* tetragonal Tl2HfBr5I [I4mm]: HSE06 hybrid DFT calculated energy band gap 3.50 eV
* monoclinic Na6CrFeSi2C2O14 [Pm]: r2SCAN meta-GGA (remark: not the ground state) average volume per atom 11.5 Å^3/atom
* monoclinic barium bismuth oxide [C2/m]: r2SCAN meta-GGA average volume per atom 16.6 Å^3/atom; vs experiment: volume 16.51 Å³/atom (diffraction)
* UOS [P4/nmm]: HSEsol net spin moment 0.67 μB per atom
* monoclinic GaIn3N2Sb2 [Pm], uniaxial strain ∥ [001]: +2.4%: DFT (PBEsol) (remark: doubtful: the average over energy may be far from the value at the Fermi level itself, and can even change the other way) density of states within about 0.2 eV of the Fermi energy 0.319 states/eV per atom
* orthorhombic plumbic oxide (PbO2) [Pnma], (010) in-plane biaxial strain of +1.5%, no out-of-plane cell relaxation: r2SCAN meta-GGA (remark: doubtful) energy difference ΔE with respect to the unstrained lattice 3.757 meV/atom
* Zr2Rh4NiPd [Cmmm]: DFT (PBEsol) average volume per atom 14.7 Å^3/atom
* IrIn4 [Im-3m], on the lattice of FeIn4: HSEsol density of states within about 0.2 eV of the Fermi energy 0.559 states/eV per atom
* monoclinic C10H4Cl2N4Se4 [P21/c], with the lattice vectors of C10H4Cl2N4S4: rVV10 average electron effective mass 0.64 m0
* rhombohedral SrHgS2O8 [R-3]: HSE06 hybrid DFT calculated energy band gap 4.68 eV
* orthorhombic MnAl2Ge [Cmcm], ferromagnetic: DFT (PBEsol) cell length a 3.819 angstrom, lattice parameter b 7.634 angstrom, c 7.872 angstrom, ρ_calc 5.254 g/cc, mean nearest-neighbor separation 2.475 angstrom
* C8O4Te2 [Pnnm], +3% biaxial strain in the (001) plane: HSE06+D3 cell length a 4.547 angstrom, lattice parameter b 9.130 angstrom, c 12.00 angstrom, ρ_calc 2.768 g/cc, mean nearest-neighbor separation 1.378 angstrom, shortest C nearest-neighbour distance 1.204 angstrom
* monoclinic WHf2Se3Te3 [Cm], at 4 GPa: MGGAC density of states within about 0.2 eV of the Fermi energy 0.413 states/eV per atom
* monoclinic InGa3AlSb5 [Cm], uniaxial strain ∥ [1-100]: -1.5%: LAK calculated energy band gap 0.40 eV
* Ge4SPoTe2 [Fmm2], +2.4% biaxial strain in the (001) plane: HSE06 hybrid DFT average volume per atom 27.8 Å^3/atom
* tetragonal Cu2GeSb2 [I-42d]: PET-OMat-S (machine-learned potential) enthalpy of formation 0.28 eV per atom
* Cu4SiGeS6 [P1]: DFT (PBEsol) calculated lowest direct band-gap energy E_dir 0.488 eV
* monoclinic Na2CoNiO4 [C2/m]: DFT (PBEsol) calculated energy band gap 0.00 eV
* Sn5Se6 [R-3m], -1% biaxial strain in the (0001) plane: rev-vdW-DF2 average volume per atom 26.7 Å^3/atom
* C2H6Zn [P21/c]: r2SCAN+D3(BJ) (remark: without LO-TO splitting) highest phonon wavenumber at q = 0 (without LO–TO splitting) 3108 1/cm
* orthorhombic elemental chlorine (Cl) [Cmce], at 3 GPa: rev-vdW-DF2 average volume per atom 21.8 Å^3/atom; vs experiment: Cl (Cmce) at ambient pressure: volume 27.89 Å³/atom (55 K, diffraction)
* orthorhombic Pb2ZnS3 [Immm]: r2SCAN meta-GGA average volume per atom 23.1 Å^3/atom
* tetragonal Mn4Fe3Ni [P-4m2]: MEAM (force field) lowest ω_opt(Γ) (< 0 if imaginary) 100.4 1/cm
* Sr2Cu2Cr2TeS5 [Pm]: PET-OMat-S (machine-learned potential) bulk modulus 56 GPa
* rhombohedral InGa4PAs4 [R3m]: GFN1-xTB (tight binding) average volume per atom 23.9 Å^3/atom
* orthorhombic NiRu3Co2 [Amm2], +4.5% equibiaxial strain in (100): r2SCAN meta-GGA cell length a 4.015 angstrom, lattice parameter b 2.748 angstrom, c 14.11 angstrom, ρ_calc 10.24 g/cc, mean nearest-neighbor separation 2.538 angstrom, shortest Ru nearest-neighbour distance 2.540 angstrom
* rhombohedral InTlF6 [R-3]: DFT (PBEsol) (remark: doubtful) harmonic average of the effective mass of holes over crystal directions 2.251 m0
* Y2Ni3InGe4 [P-4m2]: AM05 calculated energy band gap 0.00 eV
* double perovskite Sr2CrSbO6 [C2/m], up-up-down spin configuration: r2SCAN meta-GGA calculated energy band gap 1.60 eV
* rhombohedral ZrIrNiSn [R3m], uniaxial strain ∥ [11-20]: -1.2%: PET-MAD-S 1.6 (machine-learned potential) average volume per atom 16.9 Å^3/atom
* trigonal Hf6SiAs2 [P3]: MACE-MPA-0 (machine-learned potential) Voigt–Reuss–Hill shear modulus 72.32 GPa, Young's modulus E in the Hill approximation 187.5 GPa, second-order elastic constant C11 230.7 GPa, second-order elastic constant C12 108.7 GPa, second-order elastic constant C13 119.5 GPa, second-order elastic constant C33 226.2 GPa
* CaCu2Se4 [I41/a], at 1 GPa: r2SCAN meta-GGA average volume per atom 22.2 Å^3/atom